[DFT (LDA)] AlIr (R-3m): average DOS within approximately ±0.2 eV of the Fermi level = 0.509 states/eV per atom, Fermi velocity averaged over the Fermi surface = 7.052 10⁵ m/s
[WC] O3-sodium cobalt oxide, +3% [1-100] uniaxial strain, lateral dimensions fixed: calculated energy gap = 0.6 eV
[DFT-PBE] MnZn3 intermetallic (Pm-3m) (remark: not the ground state): C12 = 73.11 GPa, C44 = 68.56 GPa, maximum site-projected spin moment = 2.917 Bohr magnetons, Poisson's ratio (Hill) = 0.282, aggregate compressional wave velocity V_P = 4.487 km/s, v_t (polycrystal) = 2.473 km/s; vs measured: MnZn3 (α): ordered moment 2.5 μB (for Mn, neutron diffraction)
[DFT-PBE] hafnium cobalt nickel silicide (HfCoNiSi2) (I-4m2), under uniaxial strain of -1.5% in the [001] direction: mean lateral strain ε_lat = 0.566 %
[MACE-MPA-0 (machine-learned potential)] Ni2Cu3 intermetallic (R-3m), under uniaxial strain of +1% in the [0001] direction: average volume per atom = 12 Å3/atom
[hybrid DFT (HSE06)] cubic SrTiO3 (Pm-3m): calculated energy gap = 3.4 eV; vs measured: band gap 3.2 eV (cubic perovskite)
[PET-MAD-S 1.6+D3(BJ) (machine-learned potential)] Sb2Te3 (antimony tritelluride) (R-3m), (0001) biaxial strain, ε_∥ = +1%, ε_⊥ = 0: frequency of the lowest Γ-point optical mode (negative values denote imaginary frequencies) = 50.64 cm-1
[DFT-PBE] ordered W0.5Mo0.5SSe (P-6m2): average electron effective mass = 0.63 m_0
[DFT (LDA)] IrO2 (P42/mnm): average DOS within approximately ±0.2 eV of the Fermi level = 0.444 states/eV per atom
[DFT (r2SCAN)] lanthanum iron aluminum oxide (LaFeAl2O6) (R32) (remark: not the ground state; doubtful: it includes the strain energy of another functional's geometry): formation energy per atom = -2.9 eV per atom
[PET-OMat-S (machine-learned potential)] AgAu2 intermetallic (Immm), -3% biaxial strain parallel to (001): frequency of the lowest Γ-point optical mode (negative values denote imaginary frequencies) = 67.46 cm-1
[HSE06@PBE] BaCa3O4 (C2/m), -2.25% biaxial strain in the (010) plane, other dimensions held: calculated E_g (direct) = 4.705 eV
[HSE06@PBE] ordered InSe0.75S0.25, sheet: calculated energy gap = 2.3 eV
[DFT (r2SCAN)] Hf4CoIr3Sb4 (P-43m): average electron effective mass = 1.71 m_0
[DFT-PBEsol] NbW2Re intermetallic (P4mm): average volume per atom = 16 Å3/atom
[DFT-PBEsol] Cs2BiSbTe4 (C2/m): formation energy per atom = -0.6 eV per atom
[DFT (r2SCAN)] delta1-molybdenum mononitride, +2.4% biaxial strain parallel to (0001): average DOS within approximately ±0.2 eV of the Fermi level = 0.555 states/eV per atom, Fermi velocity averaged over the Fermi surface = 6.116 10⁵ m/s, E_strain = 23.11 meV/atom, average of the two in-plane principal stresses (tension taken as positive) = 15.08 GPa
[DFT-PBE] ordered AlAs0.75Sb0.25 (R3m), +2% biaxial strain parallel to (0001): cell parameter a = 4.224 Å, c = 40.25 Å, crystal density = 3.640 g/cm3, mean nearest-neighbour distance = 2.514 Å, smallest first-neighbour distance of antimony = 2.635 Å, distance from Sb to its farthest first-shell neighbor = 2.686 Å
[DFT (LDA)] Al2O3 (aluminium oxide) (R-3): m_h* (harmonic average over directions) = 2.004 m_0
[DFT-PBE] ordered Ba0.5Sr0.5TiO3 (Cm), -3% biaxial strain parallel to (001) (remark: doubtful): m_h* (harmonic average over directions) = 1.450 m_0
[DFT-PBEsol] FeCoGa2 (P4/mmm), on the lattice of FePtGa2: average DOS within approximately ±0.2 eV of the Fermi level = 0.869 states/eV per atom, Fermi velocity averaged over the Fermi surface = 2.340 10⁵ m/s, spin polarization around the Fermi energy = -58.15 %, maximum site-projected spin moment = 1.113 Bohr magnetons
[PET-MAD-S 1.6 (machine-learned potential)] hexagonal-diamond germanium, 3 GPa: average volume per atom = 22 Å3/atom; vs measured: Ge (Fd-3m) at ambient pressure: volume 22.64 Å³/atom (298 K, diffraction)
[rSCAN] niobium vanadium oxide (NbVO5) (Cm), +0.8% biaxial strain parallel to (001): m_h* (harmonic average over directions) = 2.072 m_0
[DFT (LDA)] molybdenum platinum sulfide (MoPtS4) (C2/m): average DOS within approximately ±0.2 eV of the Fermi level = 0.511 states/eV per atom
[DFT-PBEsol] titanium nickel silicide (Ti3NiSi4) (Pm), 5 GPa: cell parameter a = 4.915 Å, cell parameter along the b axis = 3.890 Å, c = 5.724 Å, crystal density = 4.920 g/cm3, mean nearest-neighbour distance = 2.415 Å, smallest first-neighbour distance of silicon = 2.272 Å
[DFT-PBEsol] iron cobalt nickel boride (Fe2CoNiB4) (Pm), -0.5% biaxial strain parallel to (100): average volume per atom = 8 Å3/atom
[DFT-PBEsol] yttrium scandium gallium nitride (YSc2GaN4) (R3m): m_h* (harmonic average over directions) = 0.633 m_0
[DFT-PBEsol] LaCoO3 (lanthanum cobaltate) (Imma), magnetic ordering: ferromagnetic: net spin moment = 0.3 μB/atom; vs measured: LaCoO3 (phase not stated): saturation moment per atom 0.12 μB (10 K, tensile-strained epitaxial film on LSAT(110), magnetization curve)
[revPBE] W3Tc intermetallic (Pm-3n): average DOS within approximately ±0.2 eV of the Fermi level = 0.935 states/eV per atom
[rigid-ion Morse (force field)] ordered Zr0.5Ti0.5O2 (Pmn21), sheared by +6.75% between the [100] and [010] axes: E_strain = 6.390 meV/atom, shear stress τ = 1.583 GPa
[PBEsol+D3(BJ)] MgHgS2 (P-4m2): m_h* (harmonic average over directions) = 0.358 m_0
[PBE+D3(BJ)] Se (elemental selenium) (Pbam): average DOS within approximately ±0.2 eV of the Fermi level = 0.489 states/eV per atom, Hill shear modulus = 17.72 GPa, isotropic Young's modulus in the Voigt–Reuss–Hill (VRH) scheme = 48.16 GPa, energy per atom referenced to the P3221 structure = 101.9 meV/atom; vs measured: Se (amorphous): shear modulus 3.74 GPa (glass, listed for glass transition range), Young's modulus 10 GPa